DFT results

Task: estimate the r2SCAN result for orthorhombic PtCsGe (Cmce, #64).
Answer: volume per atom 33 Å³ per atom

Q: What does r2SCAN give for monoclinic Zn2FeU (P2_1/m, #11)?
A: The volume per atom is 16 Å³ per atom.

Task: estimate the r2SCAN result for tetragonal Zr3CdN4 (I4/mmm, #139).
Answer: volume per atom 12 Å³ per atom

Task: estimate the r²SCAN+rVV10 result for rhombohedral InSiS3 (R-3, #148).
Answer: volume per atom 22 Å³ per atom

Q: What does HSE06 give for tetragonal AlCuOTe (P4/nmm, #129)?
A: The volume per atom is 15 Å³ per atom.

Q: What does r2SCAN give for orthorhombic Ni4Sc5Si6 (Immm, #71)?
A: The volume per atom is 15 Å³ per atom.

Q: What does r2SCAN give for tetragonal TiLiO2 (I4_1/amd, #141)?
A: The volume per atom is 9 Å³ per atom.

As measured, K3EuP2O8 (P21/m) has a volume of 14.08 Å³/atom (diffraction).
Q: What does r2SCAN give for monoclinic K3EuP2O8 (P2_1/m, #11)?
A: The volume per atom is 14 Å³ per atom.

Q: What does r2SCAN give for tetragonal MnAg2GeTe4 (I-42m, #121)?
A: The volume per atom is 31 Å³ per atom.

Task: estimate the r²SCAN+rVV10 result for tetragonal TaCd24Hg7Te32 (P-42m, #111).
Answer: volume per atom 35 Å³ per atom

In the lab, Y4Mo4O11 (Pbam) shows a volume of 12.54 Å³/atom (293 K, diffraction).
Q: What does r²SCAN+U give for Y4Mo4O11 (Pbam)?
A: The volume per atom is 13 Å³ per atom.

Task: estimate the BEEF-vdW result for cubic W7Ta (Im-3m, #229).
Answer: volume per atom 16 Å³ per atom

Task: estimate the vdW-DF-cx result for trigonal HfTe2 (P-3m1, #164).
Answer: volume per atom 29 Å³ per atom

Task: estimate the r²SCAN+rVV10 result for monoclinic PbSBr (C2/m, #12).
Answer: volume per atom 30 Å³ per atom

Task: estimate the r2SCAN result for rhombohedral Cu3TlSe3 (R-3, #148).
Answer: volume per atom 23 Å³ per atom

Q: What does r2SCAN give for rhombohedral AgLiF2 (R-3m, #166)?
A: The volume per atom is 12 Å³ per atom.

Task: estimate the r²SCAN+rVV10 result for orthorhombic Hg3Rb2Se4 (Ibam, #72).
Answer: volume per atom 30 Å³ per atom

Q: What does r2SCAN give for Ge32Se31S (Pm-3m)?
A: The volume per atom is 22 Å³ per atom.

Task: estimate the r²SCAN+rVV10 result for monoclinic AuGeAs (C2, #5).
Answer: volume per atom 21 Å³ per atom

Task: estimate the r2SCAN result for orthorhombic Hf3NaN4 (Cmmm, #65).
Answer: volume per atom 12 Å³ per atom

Q: What does r²SCAN+U give for Mo31SbO48 (R3)?
A: The volume per atom is 12 Å³ per atom.

Task: estimate the rev-vdW-DF2 result for BTe (R-3m).
Answer: volume per atom 21 Å³ per atom

Task: estimate the r2SCAN result for MnAgSn (F-43m).
Answer: volume per atom 21 Å³ per atom

Q: What does r2SCAN give for LiZr3Te6 (P-3m1)?
A: The volume per atom is 29 Å³ per atom.